Calculated properties

L11 PtCu (space group R-3m, rhombohedral); PBEsol; average band velocity magnitude at E$_F$: 7.495 10⁵ m/s
orthorhombic TiSn$_3$O$_8$ (space group Immm, orthorhombic), -4.5% axial strain in the [100] direction; HSEsol; calculated direct gap E$_g$,dir: 3.583 eV
B2 RuGa (space group Pm-3m); PBEsol; volume: 13.3 Å³ per atom [experiment: volume = 13.64 Å³/atom (diffraction)]
tetragonal AuBi (space group P4/mmm, tetragonal); SevenNet-l3i5 (machine-learned potential); enthalpy of formation: 0.06 eV per atom
rhombohedral PbSnSTe (space group R3m, rhombohedral), -1.5% (0001) biaxial strain; PBEsol; unit-cell parameter a: 4.247 angstrom; unit cell dimension c: 21.38 angstrom; D$_{calc}$: 7.242 g/cc; mean NN distance: 2.961 angstrom; min. Sn–1NN distance: 2.883 angstrom; maximum first-shell Sn–neighbour separation r$_{max}$: 3.111 angstrom
VPt3 (space group Pm-3m), -0.5% biaxial strain in the (111) plane; MEAM (force field); volume: 14.4 Å³ per atom [experiment: unstrained VPt3 (Pm-3m): volume = 14.59 Å³/atom (diffraction)]
WSe$_2$, two-dimensional structure, uniaxial strain of +6% in the sheet plane, transverse to the shortest primitive vector, no Poisson relaxation; r2SCAN; WF: 5.07 eV
orthorhombic Ge$_7$C$_3$ (space group Imm2, orthorhombic); SevenNet-l3i5 (machine-learned potential) (remark: doubtful: it relaxed to a cell whose proportions differ from the given one's by over 8%); Hill shear modulus: 37.01 GPa; Young's modulus (Voigt–Reuss–Hill average): 96.93 GPa; Poisson's ratio (Hill): 0.310; empirical Vickers hardness estimate: 5.588 GPa; isotropic aggregate V$_P$: 4.904 km/s; speed of sound (shear waves, polycrystal): 2.575 km/s
NbTi3Si2Ge2 (space group Pmmm); PBE; enthalpy of formation: -0.43 eV per atom
ordered Hf$_{0.5}$Zr$_{0.5}$Se$_2$, two-dimensional structure; WC; ionization potential (IP): 5.60 eV
rhombohedral ordered Hf$_{0.4}$Ti$_{0.6}$O$_2$ (space group R-3m, rhombohedral), at 15 GPa; r2SCAN+rVV10; volume: 9.3 Å³ per atom
monoclinic ordered Sn$_{0.25}$Ge$_{0.75}$Te (space group C2/m, monoclinic), -1.2% axial strain in the [100] direction; MACE-MPA-0 (machine-learned potential); energy difference ΔE with respect to the unstrained lattice: 0.522 meV atom⁻¹; σ (uniaxial, tension positive): -0.482 GPa
cubic perovskite BaTiO$_3$, +2.4% (111) biaxial strain; PBE+U; volume: 13.8 Å³ per atom [experiment: unstrained BaTiO3 (Pm-3m): volume = 12.86 Å³/atom (diffraction)]
In2BN3 (space group P63mc); PBE; CBM effective mass: 0.06 m_e
rhombohedral La$_3$Ni$_2$ (space group R-3, rhombohedral); r2SCAN; D$_{calc}$: 6.995 g/cc; mean NN distance: 2.828 angstrom; unit-cell parameter a: 8.876 angstrom; unit cell dimension c: 16.72 angstrom; average distance from the Ni site to its 9 nearest neighbors: 3.020 angstrom
monoclinic Co$_3$PtNi$_4$Si$_4$ (space group Pm, monoclinic), [010], [100] shear strain component = +2.4%; PBE; density of states within about 0.4 eV of the Fermi energy: 0.625 states/eV per atom; energy difference ΔE with respect to the unstrained lattice: 2.078 meV atom⁻¹; shearing stress (τ): 2.450 GPa
orthorhombic BaSrCrO$_3$ (space group Imm2, orthorhombic); PBEsol (remark: not the ground state); density of states within about 0.2 eV of the Fermi energy: 0.308 states/eV per atom; spin polarization near E$_F$: 55.47 %
rhombohedral Mg$_2$BiCl (space group R3m, rhombohedral); r2SCAN (remark: doubtful: it includes the strain energy of another functional's geometry); enthalpy of formation: -0.69 eV per atom
CuMnSb (space group I-4m2), -1% biaxial strain in the (100) plane; PBE (remark: doubtful: the average over energy may be far from the value at the Fermi level itself, and can even change the other way); density of states within about 0.4 eV of the Fermi energy: 0.373 states/eV per atom
TaNbN2 (space group Ama2); SevenNet-l3i5 (machine-learned potential); enthalpy of formation: -1.15 eV per atom
trigonal MgSnN$_2$ (space group P3m1, trigonal), -0.8% (11-20) biaxial strain; PBE; unit-cell parameter a: 3.437 angstrom; unit cell dimension c: 5.551 angstrom; D$_{calc}$: 4.966 g/cc; mean NN distance: 2.059 angstrom; min. N–1NN distance: 2.008 angstrom; maximum first-shell N–neighbour separation r$_{max}$: 2.155 angstrom
trigonal In$_3$PAs$_2$ (space group P3m1, trigonal); HSE06; calculated electronic band gap: 0.43 eV [experiment: In3PAs2 (alloy, F-43m): band gap = 0.7 eV (0 K, transmission edge and photoluminescence)]
LaNbS4 (space group I-4m2); MACE-MPA-0 (machine-learned potential) (remark: without LO-TO splitting); highest phonon wavenumber at q = 0 (without LO–TO splitting): 319 cm-1
rhombohedral ordered Sn$_{0.25}$Si$_{0.75}$ (space group R3m, rhombohedral), -3% axial strain in the [0001] direction; GFN1-xTB (tight binding); energy difference ΔE with respect to the unstrained lattice: 8.298 meV atom⁻¹; σ (uniaxial, tension positive): -3.696 GPa
cubic Fe$_7$Pt (space group Im-3m, cubic); PBE (remark: doubtful: it includes the strain energy of another functional's geometry); enthalpy of formation: 0.05 eV per atom
trigonal ordered Mo$_{0.5}$W$_{0.5}$N (space group P-3m1, trigonal), -2.4% axial strain in the [0001] direction; PET-OMAD-S (machine-learned potential); volume: 9.8 Å³ per atom
tetragonal VWN$_2$Se$_2$ (space group P4/mmm, tetragonal), +3% (001) biaxial strain; r2SCAN+rVV10; calculated electronic band gap: 0.00 eV
Ge2SbAsTe5 (space group P3m1), +0.5% biaxial strain in the (0001) plane; rev-vdW-DF2; volume: 29.0 Å³ per atom
monoclinic NaOH (space group P21/m), +1% biaxial strain in the (001) plane; PBEsol; softest optical mode frequency at q = 0 (negative if unstable): -381.2 cm-1; direction-averaged optical dielectric constant: 2.437; zero-frequency electronic refractive index (directional average): 1.561 [experiment: unstrained NaOH (orthorhombic, Cmcm): refractive index = 1.457 (at 589 nm, least principal value)]
rhombohedral PbCdSSe (space group R3m, rhombohedral), at 4 GPa; revPBE+D3(BJ); CBM effective mass: 0.21 m_e
monoclinic Sn$_4$S$_2$TeSe (space group Pm, monoclinic); PBEsol; calculated electronic band gap: 0.28 eV
trigonal Sc$_2$Ge$_2$Te$_5$ (space group P-3m1, trigonal), -0.8% (0001) biaxial strain; HSE06; calculated electronic band gap: 0.93 eV